At the HSE level, AuCu3-type Sn3Gd (remark: not the ground state) shows a net moment of 1.78 μB per atom.
According to r²SCAN, CuMoO4 (Cmcm) (+0.8% uniaxial strain along [100]) has a net moment of 0.17 μB per atom.
According to r²SCAN+D3(BJ), Sn2V2S3Se5 (P3m1, #156) (alternating spin-up and spin-down (10-10) planes) has a net moment of 0.00 μB per atom.
At the r²SCAN level, Na2MnSnSe4 (I-4) (+2.4% uniaxial strain along [001], other dimensions held) shows a net moment of 0.00 μB per atom.
At the r²SCAN level, Ag3Co4Ru (Pmmm, #47) (with the lattice vectors of RuCo4Ni3) shows a net moment of 1.05 μB per atom.
At the GGA-PBEsol level, NiPdCoFe (P2/m, #10) ((001) in-plane biaxial strain of -0.5%) shows a net moment of 1.37 μB per atom. When unstrained NiPdCoFe (alloy, Fm-3m) is measured, the saturation moment per atom is 1.453 μB (50 K, isothermal magnetization).
According to HSE, GaMn2VO6 (R3, #146) ((0001) in-plane biaxial strain of -1.6%) has a net moment of 1.00 μB per atom.
According to PBEsol+SOC, alpha-iron ((110) in-plane biaxial strain of +3%) has a net moment of 2.18 μB per atom. Measurements on unstrained Fe (Im-3m) find a saturation moment per atom of 2.216 μB (near 0 K).
At the r²SCAN level, CuCoRu6 (Pm-3, #200) (with the lattice vectors of Ru6CoAg) (remark: doubtful) shows a net moment of 0.57 μB per atom.
According to HSE, Ag2Ce2O2TeS (Imma, #74) has a net moment of 0.25 μB per atom.
At the mTASK level, BaYbFe4O7 (I-4) (remark: 4f moments left out) shows a net moment of 1.38 μB per atom.
According to N12, FePd2Ag (P4/mmm) has a net moment of 0.85 μB per atom.
At the EV93 level, an ultrathin sheet of neptunium triiodide shows a net moment of 1.00 μB per atom.
According to r²SCAN+rVV10, MoNbTi2Se8 (Cm, #8) has a net moment of 0.18 μB per atom.
According to WC, Co7Sn (Fm-3m) (on the lattice of Pd7Sn) has a net moment of 1.51 μB per atom.
According to GGA-PBEsol, CaMoMnP2 (I-4m2) (on the lattice of CaCrMnP2) has a net moment of 0.46 μB per atom.